Simulation summary

## Gd2O2(CN2) [P63/mmc]
DFT (r2SCAN) results
net magnetic moment μ: 0.00 Bohr magnetons per atom

## orthorhombic Tl2VIBr5 [Imm2]
r2SCAN+U+rVV10 results
net magnetic moment μ: 0.00 Bohr magnetons per atom

## monoclinic Rb3Sc2PaS6 [C2/m]
r2SCAN+rVV10 results
net magnetic moment μ: 0.00 Bohr magnetons per atom

## orthorhombic TlRhNpSe3 [Cmcm]
r2SCAN+rVV10 results
net magnetic moment μ: 0.00 Bohr magnetons per atom

## trigonal K2(O2)Cl2 [P-3m1]
r2SCAN+rVV10 results
net magnetic moment μ: 0.17 Bohr magnetons per atom

## rhombohedral Rb6PuO6 [R-3]
DFT (r2SCAN) results
net magnetic moment μ: 0.15 Bohr magnetons per atom

## monoclinic K2NaPuF6 [P2_1/c]
r2SCAN+U results
net magnetic moment μ: 0.50 Bohr magnetons per atom

## FeIr [I41/amd]
DFT (r2SCAN) results
net magnetic moment μ: 0.00 Bohr magnetons per atom

## monoclinic La4Cu3MoO12 [P2_1/m]
DFT (r2SCAN) results
net magnetic moment μ: 0.00 Bohr magnetons per atom

## rhombohedral CrTi3Se6 [R-3]
DFT (r2SCAN) results
net magnetic moment μ: 0.00 Bohr magnetons per atom

## monoclinic KCuPO4 [P2_1]
r2SCAN+U results
net magnetic moment μ: 0.00 Bohr magnetons per atom

## orthorhombic BiMnO4 [Cmmm]
r2SCAN+U results
net magnetic moment μ: 0.00 Bohr magnetons per atom

## rhombohedral BaMn4Se8 [R-3m]
r2SCAN+rVV10 results
net magnetic moment μ: 1.08 Bohr magnetons per atom

## tetragonal Zr2MnIr4Si3 [P-4m2]
DFT (r2SCAN) results
net magnetic moment μ: 0.00 Bohr magnetons per atom

## Rb2PuI4Cl2 [C2/m]
r2SCAN+U results
net magnetic moment μ: 0.00 Bohr magnetons per atom

## monoclinic VCuZn3 [C2/m]
DFT (r2SCAN) results
net magnetic moment μ: 0.00 Bohr magnetons per atom

## monoclinic KCoTaSe3 [P2_1/m]
DFT (r2SCAN) results
net magnetic moment μ: 0.00 Bohr magnetons per atom

## monoclinic MnPt2Zn6 [C2/m]
DFT (r2SCAN) results
net magnetic moment μ: 0.48 Bohr magnetons per atom

## monoclinic La2Cu2O5 [C2/c]
r2SCAN+U results
net magnetic moment μ: 0.00 Bohr magnetons per atom

## FeRh2Ir [Cm]
DFT (r2SCAN) results
net magnetic moment μ: 0.00 Bohr magnetons per atom

## monoclinic Ti2S3 [C2/c]
DFT (r2SCAN) results
net magnetic moment μ: 0.00 Bohr magnetons per atom

## cubic Laves phase ZrZn2
DFT (r2SCAN) results
net magnetic moment μ: 0.37 Bohr magnetons per atom
measured: saturation moment per atom 0.05667 μB (quoted from earlier work)

## Rb4La3PuO8 [R-3m]
r2SCAN+U results
net magnetic moment μ: 0.31 Bohr magnetons per atom

## cubic CrMnFeGa [F-43m]
DFT (r2SCAN) results
net magnetic moment μ: 0.01 Bohr magnetons per atom